{"formula": "CdSiO3", "sg": "P21/c", "xc": "BEEF-vdW", "formation energy [eV per atom]": -2.15, "expt.": "formation enthalpy = -1189 kJ/mol (monoclinic, 298 K)"}
{"formula": "α-silver gallate", "sg": "R3̄m", "xc": "B3LYP", "formation energy [eV per atom]": -1.34}
{"formula": "CrB-type yttrium monosilicide", "xc": "BEEF-vdW", "formation energy [eV per atom]": -0.84, "expt.": "formation enthalpy = -135 kJ/mol (298 K)"}
{"formula": "orthorhombic caesium lead bromide", "xc": "revTPSS", "formation energy [eV per atom]": -1.35}
{"formula": "half-Heusler yttrium platinum antimonide", "xc": "BLYP", "formation energy [eV per atom]": -1.25}
{"formula": "Pb₂Nb₂O₃(SeO₃)₄", "sg": "C2/c", "xc": "revTPSS", "formation energy [eV per atom]": -1.43}
{"formula": "demicheleite-(Br) (bismuth thiobromide)", "xc": "DFT-PBE", "remark": "it relaxed far from the starting structure", "formation energy [eV per atom]": -0.55, "expt.": "formation enthalpy = -168.2 kJ/mol (powder, 298 K, decomposition pressure measurements)"}
{"formula": "EuIrGe3", "sg": "I4mm", "xc": "revPBE", "formation energy [eV per atom]": -0.58}
{"formula": "C54-titanium disilicide", "xc": "HSE06+D3", "formation energy [eV per atom]": -0.73, "expt.": "formation enthalpy = -42.9 kcal/mol, or -0.62 eV/atom (298 K)"}
{"formula": "LaIn₃", "sg": "Pm3̄m", "xc": "revTPSS", "formation energy [eV per atom]": -0.54, "expt.": "formation enthalpy = -209 kJ/mol (AuCu3 type, 298 K, calorimetry)"}
{"formula": "Pr₃Ga₃Ge₂O₁₀S₃", "sg": "P6̄2c", "xc": "PBE0", "formation energy [eV per atom]": -2.25}
{"formula": "Ta5Ge3", "sg": "I4/mcm", "xc": "DFT-PBE", "formation energy [eV per atom]": -0.36}
{"formula": "zinc antimonate (ZnSb₂O₆)", "sg": "P4₂/mnm", "xc": "DFT-r2SCAN", "formation energy [eV per atom]": -1.59}
{"formula": "1T-titanium disulphide", "xc": "vdW-DF2", "formation energy [eV per atom]": -1.42, "expt.": "formation enthalpy = -407.1 kJ/mol (298 K)"}
{"formula": "cobalt diphosphide (CoP₂)", "sg": "P2₁/c", "xc": "DFT-HSE06", "formation energy [eV per atom]": -0.45}
{"formula": "calcium boride (CaB₆)", "sg": "Pm3̄m", "xc": "DFT-HSE06", "formation energy [eV per atom]": -0.43, "expt.": "formation enthalpy = -28.6 kcal/mol (298 K)"}